First-principles data

formula; space group; case; method; remark; result; experiment
Ti2V; P-6m2, No. 187; -; PW91; -; ΔHf 0.1 eV atom⁻¹; -
VPS4; -; sheet; PBEsol; -; work function φ 5.2 eV; -
Ti2Si3C5; R3m; +2.4% biaxial strain in the (0001) plane; PBEsol; -; "mh* (harmonic average over directions) 2.187 m_0; strain energy Es 16.26 meV atom⁻¹; average in-plane stress (σxx + σyy)/2 (tensile > 0) 9.292 GPa"; -
rock-salt ScP; Fm-3m; -; PBE; -; "crystal density 3.358 g/cm^3; mean nearest-neighbour (NN) spacing 2.658 Å; a-axis lattice constant 5.315 Å; avg. NN distance at the P site (6 neighbors) 2.658 Å"; density 3.28 g/cm³ (X-ray), a = 5.312 Å (diffraction)
LaFe4P12; Im-3, No. 204; -; WC; doubtful; electronic density of states near the Fermi level (within about 0.4 eV) 0.292 states/eV per atom; -
Mg5HgTe6; P3m1, No. 156; -; PET-OMat-S (machine-learned potential); -; ΔHf -0.8 eV atom⁻¹; -
ordered KCl0.8Br0.2; R-3m, No. 166; -; PBEsol; -; "crystal density 2.214 g/cm^3; mean nearest-neighbour (NN) spacing 3.141 Å; a-axis lattice constant 4.455 Å; c-axis length 54.63 Å; avg. NN distance at the K site (6 neighbors) 3.152 Å"; -
ordered InSe0.5S0.5; -; sheet; HSE06@PBE; -; calculated band gap 2.3 eV; -